Simulation summary

| compound | symmetry | system | experiment | method | remark | result |
|---|---|---|---|---|---|---|
| Bi₂Te₃ (bismuth telluride) | - | 2D sheet | - | GGA-PBE | - | ionization energy 5.45 eV |
| orthorhombic Ca₂SnO₄ (calcium orthostannate) | Pbam | - | volume 13.02 Å³/atom (diffraction) | GGA-PBE | - | volume 13.5 Å³/atom |
| InS (indium monosulfide) | - | 2D sheet, +0.8% in-plane uniaxial strain perpendicular to the shortest lattice vector | - | PBEsol+D3(BJ) | - | electron affinity 4.64 eV |
| Ni4SiGe3 | Pm | - | - | revTPSS | - | calculated band gap 0.00 eV |
| NbCl5 | P21/c | - | volume 26.72 Å³/atom (diffraction) | PBE+D3(BJ) | doubtful | volume 29.6 Å³/atom |
| cubic Hf₃GeO₈ | P-43m | (111) plane strained biaxially by +2% | - | GGA-PBE | - | mean electron effective mass 1.50 m_e |
| fcc platinum | - | - | shear modulus 63 GPa, Young's modulus 170 GPa (fcc), C11 346.7 GPa (single crystal, 300 K), C12 254 GPa (extrapolated to 0 K) | GGA-PBE | - | density of states within about 0.2 eV of the Fermi level 1.888 states/eV per atom; mean Fermi velocity 4.041 10⁵ m/s; shear modulus (Hill average) 55.80 GPa; Young's modulus (Hill average) 155.8 GPa; elastic constant C11 307.8 GPa; elastic constant C12 220.1 GPa |
| C15 MgZn₂ | Fd-3m | - | - | RPBE+D3 | - | density of states within about 0.2 eV of the Fermi level 0.233 states/eV per atom |
| monoclinic ordered Hf₀.₅Zr₀.₅O₂ | P2₁/c | - | - | SevenNet-0 (machine-learned potential) | - | energy relative to the Pc structure 10.64 meV/atom |
| rutile titanium dioxide | - | - | highest zone-centre phonon 826 cm⁻¹ (rutile, single crystal, B2g mode) | r2SCAN meta-GGA | without LO-TO splitting | highest zone-center phonon frequency 811 cm-1 |
| rhombohedral ordered Mg₀.₄Zn₀.₆O | R3m | pressure: 4 GPa | Mg0.4Zn0.6O (alloy, wurtzite, P63mc): optical gap 4.35 eV (film, 298 K, approximate, excitonic absorption edge, barrier layers, optical transmittance) | GGA-PBE | - | calculated band gap 1.37 eV |
| CaGa2 | R-3m | - | - | GGA-PBEsol | - | density 4.179 g/cm³; mean distance to the nearest neighbour 2.781 Å; lattice constant a 3.732 Å; lattice constant c 17.74 Å; mean distance from the Ga site to its 3 nearest neighbours 2.631 Å |
| orthorhombic ordered In₀.₂Ga₀.₆Al₀.₂Sb | Imm2 | - | - | PBE+D3(BJ) | doubtful: it includes the strain energy of another functional's geometry | formation energy -0.06 eV/atom |
| tetragonal ordered Sr₀.₅Ba₀.₅TiO₃ | P4/mmm | (001) plane strained biaxially by +1% | - | r2SCAN+D3(BJ) | doubtful | hole mass (harmonic mean over directions) 1.200 m_e |
| MoReSe₄ (molybdenum rhenium selenide) | - | 2D sheet | - | DFT-LDA | - | density of states within about 0.2 eV of the Fermi level 0.421 states/eV per atom |
| cubic TiNbRuAl intermetallic | F-43m | pressure: 10 GPa | - | revTPSS | - | calculated band gap 0.00 eV |